Calculated properties

At the PBE level, wurtzite aluminum antimonide shows a calculated direct band gap of 0.941 eV. As measured, AlSb (F-43m) has a smallest direct gap of 2.22 eV (300 K).

According to GFN1-xTB (tight binding), ordered W0.875Mo0.125 (P-4m2, no. 115) (-1.5% uniaxial strain parallel to [110]) has a mean atomic volume of 17.8 Å3/atom.

According to SevenNet-0+D3(BJ) (machine-learned potential), SSeSn (P3m1, no. 156) (+1.6% biaxial strain in (0001), no Poisson relaxation) has an E(ε) − E(0) of 4.491 meV/atom and a direction-averaged in-plane stress σ_ip (positive for tension) of 1.841 GPa.

According to PBEsol, cubic perovskite rubidium magnesium fluoride (Pm-3m, no. 221) has an electron band mass of 0.46 m_0.

At the LDA level, O4TaTi (P-4m2, no. 115) (lattice fixed to that of ScTaO4) shows an average distance from each atom to its closest neighbor of 1.973 Å and a mean distance d_avg of the 4 nearest atoms from the Ti site of 1.983 Å.

According to r2SCAN, MgHgSeTe (P3m1) (remark: doubtful: it includes the strain energy of another functional's geometry) has a formation enthalpy of -0.69 eV per atom.

According to PET-OMat-S (machine-learned potential), AgCo2Rh (P3m1, no. 156) (remark: without LO-TO splitting) has a maximum zone-center phonon frequency (no LO-TO splitting) of 284 cm-1.

According to r2SCAN, Cu2GaInO4 (P-3m1, no. 164) has a VRH shear modulus G of 46.74 GPa, a Hill-averaged Young's modulus of 127.2 GPa, an elastic modulus C11 of 200.8 GPa, an elastic modulus C12 of 92.06 GPa and an elastic modulus C13 of 111.2 GPa.

According to PBEsol, PdNiSi2 (Pmn21) (-2.4% uniaxial strain along [010]) has a distance from silicon to the furthest atom in its first coordination sphere of 2.683 Å and an average transverse strain of 0.811 %.

According to PBE, Ga2InN3 (Cm, no. 8) (ε_biax = +2% in the (100) plane) has a directional harmonic mean hole mass ⟨1/m_h*⟩⁻¹ of 0.125 m_0, an E(ε) − E(0) of 10.48 meV/atom and a direction-averaged in-plane stress σ_ip (positive for tension) of 6.277 GPa.

According to GFN1-xTB (tight binding), tungsten has a mean atomic volume of 17.1 Å3/atom. In the lab, it shows a volume of 15.85 Å³/atom (298 K, diffraction).

According to PET-OMAD-S+D3(BJ) (machine-learned potential), wurtzite gallium arsenide (P63mc, no. 186) has a lowest zone-center optical phonon frequency (negative if imaginary) of 46.88 cm-1.

According to Stillinger-Weber (force field), ordered CdS0.5Se0.5 (P3m1, no. 156) (-4.5% biaxial strain in (0001), no Poisson relaxation) has an E(ε) − E(0) of 50.00 meV/atom and a direction-averaged in-plane stress σ_ip (positive for tension) of -7.245 GPa.

At the r2SCAN level, an ultrathin sheet of BiSbSeTe2 (remark: doubtful) shows an ionisation energy of 5.91 eV.

According to PBEsol, Th3Tl5 (Cmcm, no. 63) (ε_biax = +0.5% in the (001) plane) has a mean atomic volume of 27.7 Å3/atom.

At the PBE level, La2LuO6Y (Pm, no. 6) shows a mean distance d_avg of the 5 nearest atoms from the Lu site of 2.260 Å.